Formula  Symmetry  Case  Theory  Volume [Å³ per atom]  lab value
monoclinic BrClCu2I4  Pm  -  PET-OMAD-S+D3(BJ) (machine-learned potential)  27.3  -
Ir4Rh5Ni  P4/mmm  -  GGA-PBEsol  13.4  -
hexagonal Hf3PtSb2Zr3  P-62m  (11-20)-plane biaxial strain: -0.5%  r²SCAN  21.4  -
monoclinic SSe2  P21  8 GPa  r2SCAN+D3(BJ)  20.2  -
tetragonal Nb3Ta5  P4/mmm  (001)-plane biaxial strain: +0.75%  SevenNet-l3i5 (machine-learned potential)  18.4  -
orthorhombic GeO4Sn  Cmmm  -  CHGNet 0.3.0+D3(BJ) (machine-learned potential)  11.0  -
monoclinic CO2  C2/c  1.5 GPa  rVV10  13.3  CO2 (Pa-3) at ambient pressure: volume 14.82 Å³/atom (150 K, diffraction)
Co3Ga  Cmcm  no spin  LDA  10.4  -
monoclinic C18H8N4Se2  C2/m  1 GPa  HSE06+D3(BJ)  9.9  -
orthorhombic Al2AsIn3N4  Imm2  (001)-plane biaxial strain: -0.8%  GAM  16.0  -
trigonal Ag3IrPt4  P3m1  (0001)-plane biaxial strain: +0.5%  PET-OMat-S (machine-learned potential)  16.2  -
tetragonal CoNi  P4/nmm  -  GGA-PBEsol  10.4  -
tetragonal Ag2MgSe4Ti  I-4  -  AM05  25.5  -
monoclinic C8Hf2Mo3Ta3  P2/m  -  r²SCAN  11.1  -
tetragonal CdLiRbSe2  I-4m2  -  LDA  24.8  -
cubic Ba2O6TiW  Fm-3m  -  r2SCAN+rVV10  12.9  -
UCu2Si2  I4/mmm  -  r²SCAN  15.9  volume 15.75 Å³/atom (diffraction)
tetragonal N2TiZn  I41/amd  -  PET-MAD-S 1.6 (machine-learned potential)  9.8  -
orthorhombic As2CdSn  Ama2  -  GGA-PBEsol  28.2  -
cubic Li2O8Ti3Zn  P213  (001)-plane biaxial strain: -1.6%  PET-MAD-S 1.6 (machine-learned potential)  10.2  -
monoclinic Mo3Se4Te4V  Pm  -  rev-vdW-DF2  22.9  -
triclinic Co2Cu2Ni  P-1  P-1-type order, 61% pairs of dissimilar atoms  EAM (force field)  11.3  -
rhombohedral MgPb3S3Se  R3m  (0001)-plane biaxial strain: +3%  AM05  25.2  -
monoclinic FeGaO8Ta2  Cm  -  HSE06  12.6  -
orthorhombic As4Cd2GeSn  Ama2  -  r²SCAN  27.2  -
hexagonal CrRu5  P-62m  -  GGA-PBEsol  13.0  -
trigonal Al6IrRhW4  P-3m1  -  r²SCAN  14.3  -
monoclinic AlCu2GaS4  C2  -  HSE06  18.8  -
rhombohedral AgCN  R3m  (11-20)-plane biaxial strain: -1%  rev-vdW-DF2  18.3  -
Sc2TiPd  P4/mmm  -  GGA-PBEsol  18.5  -
tetragonal B2Fe2Pd  P4/mbm  -  LDA  9.0  -
K2NiF4-type Ca2GeO4  I4/mmm  +1% uniaxial strain along [110]  rigid-ion Morse (force field)  11.8  unstrained Ca2GeO4 (Pnma): volume 14.46 Å³/atom (295 K, diffraction)